Q: What does MACE-MPA-0 (machine-learned potential) give for K2Li2SrP2 (space group R-3m)?
A: The atomic volume is 31 Å^3/atom.

Task: estimate the PBEsol result for In2GaN3 (space group P-3m1) (-1.5% [0001] uniaxial strain).
Answer: atomic volume 11 Å^3/atom

Q: What does HSE06 give for Ti (space group P6/mmm) (-1.5% [0001] uniaxial strain)?
A: The atomic volume is 17 Å^3/atom.
Experiment gives unstrained Ti (P63/mmc) a volume of 17.66 Å³/atom (diffraction).

Q: What does r2SCAN give for BaCa4Cd (space group P4/mmm) (+1.5% biaxial strain in the (001) plane)?
A: The atomic volume is 42 Å^3/atom.